HSE12 gives the (001) surface of TiCo (space group Cmcm) (7.9 Å film) a theoretical energy band gap of 0.00 eV. Measurements on bulk TiCo (Pm-3m) find a band gap of 0 eV (a metal, no gap).

DD-PBE0 gives Au substituting for Mg in Ca2MgSi2O7 (space group P-421m) (1 in 4) (remark: doubtful) a theoretical largest gap near E_F of 3.862 eV. In the lab, undoped Ca2MgSi2O7 (P-421m) shows an optical gap of 7.0 eV (roughly, between 10 K and room temperature, from the excitation spectra of Eu²⁺).